Simulation summary

TmV3O9 (thulium vanadium oxide) [No. 15]
functional: r²SCAN
B_0: 30 GPa

Ca2SiO4 [No. 227]
functional: r²SCAN
B_0: 150 GPa
measured: Ca2SiO4 (P21/c): bulk modulus 103 GPa (powder)

MgSnSb2 [I-42d]
functional: r²SCAN+rVV10
B_0: 42 GPa

PdGe64 [R-3m]
functional: r²SCAN
B_0: 70 GPa

intermetallic YFe2Al [No. 51]
functional: r²SCAN
B_0: 90 GPa

intermetallic AuTl2Sn3 [No. 164]
functional: r²SCAN
B_0: 37 GPa

Au3HfTe4 (gold hafnium telluride) [No. 215]
functional: r²SCAN
B_0: 27 GPa

intermetallic Ba3AgSn3 [No. 12]
functional: r²SCAN+rVV10
B_0: 29 GPa

intermetallic Rh2Be2Zn [No. 139]
functional: r²SCAN
B_0: 191 GPa

CaCd2P2 (calcium cadmium phosphide) [No. 164]
functional: r²SCAN
B_0: 62 GPa

W12Sc11SbO48 [No. 10]
functional: r²SCAN+U
B_0: 213 GPa

Cu2NiO3 [Pmmn]
functional: r²SCAN
B_0: 130 GPa

Na2MnSnO4 (sodium manganese tin oxide) [No. 10]
functional: r²SCAN+U
B_0: 104 GPa

K4CaBr6 (potassium calcium bromide) [No. 167]
functional: r²SCAN+rVV10
B_0: 17 GPa

defect chalcopyrite Ga2MgSe4
functional: r²SCAN+rVV10
B_0: 40 GPa

Be3As2 [Ia-3]
functional: r²SCAN+rVV10
B_0: 85 GPa

ErNiSi3 [Cmmm]
functional: r²SCAN
B_0: 133 GPa

ScZr3N (scandium zirconium nitride) [No. 31]
functional: r²SCAN
B_0: 107 GPa

Ac6PuO12 (actinium plutonium oxide) [No. 148]
functional: r²SCAN
B_0: 115 GPa

chalcopyrite ZnSnAs2 [I-42d]
functional: r²SCAN
B_0: 62 GPa

W3Sn4FeCu24S32 [No. 121]
functional: r²SCAN
B_0: 80 GPa

FeCoSi (iron cobalt silicide) [No. 62]
functional: r²SCAN
B_0: 187 GPa

Sc3O (scandium oxide) [No. 182]
functional: r²SCAN
B_0: 92 GPa

NbCoB3 [Cmcm]
functional: r²SCAN
B_0: 302 GPa